According to r2SCAN+rVV10, BaRh2Sn2 (I4/mmm) has a volume of 24 Å³ per atom. At the GGA-PBEsol level, lead hafnate (PbHfO$_3$) (R3m) shows a volume of 14 Å³ per atom. As measured, PbHfO3 (Pbam) has a volume of 14.12 Å³/atom (diffraction). At the rev-vdW-DF2 level, CsCaIrH6 (F-43m) shows a volume of 14 Å³ per atom. At the r²SCAN level, HgZn$_7$Se$_8$ (P3m1) shows a volume of 24 Å³ per atom. At the GGA-PBEsol level, R-phase bismuth ferrite (biaxially strained by -3% in the (0001) plane) shows a volume of 12 Å³ per atom. When unstrained BiFeO3 (R3c) is measured, the volume is 12.47 Å³/atom (295 K, diffraction). At the GGA-PBEsol level, Ga4AlP5 (R3m) shows a volume of 20 Å³ per atom. At the HSE level, Cd$_3$ZnSe$_3$Te (Cm) (uniaxial [100] strain of +0.75%) shows a volume of 29 Å³ per atom. At the rVV10 level, TiWSTe$_3$ (Cm) shows a volume of 25 Å³ per atom. According to r2SCAN-L, Mg6LaZr (P4/mmm) has a volume of 24 Å³ per atom. According to GGA-PBEsol, Mg$_2$Rh$_3$In (Cmmm) (uniaxial [100] strain of -2.25%) has a volume of 15 Å³ per atom. According to optB86b-vdW, chlorine (Cl) (Cmce) has a volume of 25 Å³ per atom. In the lab, it shows a volume of 28.86 Å³/atom (113 K, diffraction). At the GGA-PBEsol level, InGa$_2$BP$_4$ (R3m) shows a volume of 19 Å³ per atom. At the r²SCAN level, BaZrN$_2$ (I-42d) shows a volume of 19 Å³ per atom. At the HSE level, IrSi$_2$ (Pnnm) shows a volume of 15 Å³ per atom. At the LDA level, potassium sulfite (K$_2$SO$_3$) (P-3m1) shows a volume of 16 Å³ per atom. At the WC level, tetragonal yttrium niobate (I4$_1$/a) shows a volume of 12 Å³ per atom. As measured, YNbO4 (C2/c) has a volume of 12.22 Å³/atom (diffraction).